[r²SCAN] MgPt4Ti2Zn (R-3m): mass density = 13.12 g/cm3, mean distance to the closest neighbouring atom = 2.688 Å, unit-cell parameter a = 4.420 Å, cell length c = 21.68 Å, average Ti-site bond length (8 nearest neighbors) = 2.708 Å
[BEEF-vdW] BeHgZn2Te4 (R3m): elastic stiffness c33 = 83.30 GPa, elastic stiffness c44 = 16.50 GPa, Poisson's ratio ν_H in the Hill approximation = 0.295, longitudinal sound speed in the polycrystalline material = 3.338 km/s, aggregate shear-wave velocity V_S = 1.799 km/s, Θ_D (elastic) = 192.1 K
[r²SCAN] GaN5Sc2Y2 (R-3m), on the lattice of Sc2In2GaN5: bulk modulus = 252 GPa
[vdW-DF-C09] MoS3Se3TiZr (R3): net magnetic moment μ = 0.1 Bohr magnetons per atom
[GGA-PBEsol] KO8S2Sc (C2/m): E_f = -2.2 eV/atom
[GW (G0W0 from r2SCAN)] C10H8BrN3O2 (P21/m), +1% biaxial strain in the (001) plane: calculated E_gap = 5.0 eV
[r²SCAN] Cd4S3Sn2Te3 (P3m1), on the lattice of Pb4Sn2S3Te3: mean distance to the closest neighbouring atom = 2.757 Å, average Cd-site bond length (6 nearest neighbors) = 3.127 Å
[rev-vdW-DF2] H2O6P2Zr (P-3m1): atomic volume = 13 Å³ per atom; vs lab value: volume = 12.89 Å³/atom (diffraction)
[GGA-PBEsol] BaIn2 (P6/mmm): elastic stiffness c13 = 25.71 GPa, elastic stiffness c33 = 22.88 GPa, elastic stiffness c44 = 28.41 GPa, Poisson's ratio ν_H in the Hill approximation = 0.233, longitudinal sound speed in the polycrystalline material = 2.935 km/s, aggregate shear-wave velocity V_S = 1.732 km/s
[r²SCAN] CaCu6Ga2 (P4/mmm), on the lattice of CaCu6Si2: bulk modulus = 128 GPa
[GGA-PBEsol] Pt2CoPdNi4Si4 (Amm2): E_f = -0.7 eV/atom
[r²SCAN] Ba2SrAu (Pmmn): E_f = -0.4 eV/atom
[revTPSS] Pb3GeS2SeTe (I4mm) (remark: doubtful: it includes the strain energy of another functional's geometry): E_f = -0.4 eV/atom
[PET-OMat-S (machine-learned potential)] AlBN2 (P3m1): E_f = -1.0 eV/atom
[GGA-PBEsol] CaAsO3 (R-3): modulus of rigidity (Hill average) = 47.01 GPa, E_Hill = 128.1 GPa, elastic stiffness c11 = 268.0 GPa, elastic stiffness c12 = 128.8 GPa, elastic stiffness c13 = 93.96 GPa
[HSE] Al4AuCuHf6 (I4/mmm): calculated E_gap = 0.0 eV
[SevenNet-0 (machine-learned potential)] BiInSeTe (R3m) (remark: doubtful: it relaxed to a cell whose proportions differ from the given one's by over 8%): bulk modulus = 28 GPa
[r²SCAN] CNaP (Cm), at 0.5 GPa: electron effective mass = 0.60 m0
[GGA-PBEsol] InBiS2 (C2/m), at 6 GPa: calculated E_gap = 0.0 eV
[GGA-PBEsol] Al8AsGa2P4Sb5 (C2), +2% biaxial strain in the (001) plane, other dimensions held: electron effective mass = 0.12 m0
[AK13] Cu4SSc4Se7 (Imm2), on the lattice of Cu4In4Se7S (remark: doubtful): electron effective mass = 0.75 m0
[HSE] CrMg2N4Ta (P2/m), -0.75% uniaxial strain along [100]: largest local magnetic moment (spin contribution) = 2.787 μB, E(ε) − E(0) = 0.829 meV/atom, σ (uniaxial, tension positive) = -3.377 GPa
[r2SCAN+D3(BJ)] Zr4S5Se2Te (P3m1), at 4 GPa: atomic volume = 22 Å³ per atom
[r²SCAN] HfNiRuZr (P4mm): D(E) averaged from about 0.2 eV below to about 0.2 eV above E_F = 0.714 states/eV per atom, mean carrier speed at the Fermi energy = 3.995 10⁵ m/s
[r²SCAN] HgMg4PbSe4Te2 (Cm), +1.5% biaxial strain in the (010) plane: atomic volume = 31 Å³ per atom
[HSE] BeCdMg4S6 (P2/m): calculated E_gap = 2.8 eV
[PET-OMat-S (machine-learned potential)] NbWIrCu (Pmm2) (remark: without LO-TO splitting): highest phonon wavenumber at q = 0 (without LO–TO splitting) = 235 1/cm
[PET-MAD-S 1.6 (machine-learned potential)] CN3Ti2Zr2 (R-3m): modulus of rigidity (Hill average) = 162.7 GPa, E_Hill = 400.7 GPa, elastic stiffness c11 = 456.1 GPa, elastic stiffness c12 = 143.2 GPa, elastic stiffness c13 = 150.8 GPa, elastic stiffness c33 = 435.8 GPa
[HSE] In2Al2NAs3 (P-4m2) (remark: doubtful: it includes the strain energy of another functional's geometry): E_f = -0.3 eV/atom
[GGA-PBEsol] titanite-type CaGe2O5 (C2/c): calculated minimum direct band gap = 2.699 eV
[AM05] TiRuSi (Pnma), +2% uniaxial strain along [010] (remark: doubtful: the average over energy may be far from the value at the Fermi level itself, and can even change the other way): D(E) averaged from about 0.4 eV below to about 0.4 eV above E_F = 0.557 states/eV per atom
[MS0] MgScTa (I4mm), on the lattice of MgScZr: D(E) averaged from about 0.2 eV below to about 0.2 eV above E_F = 0.889 states/eV per atom, mean carrier speed at the Fermi energy = 3.002 10⁵ m/s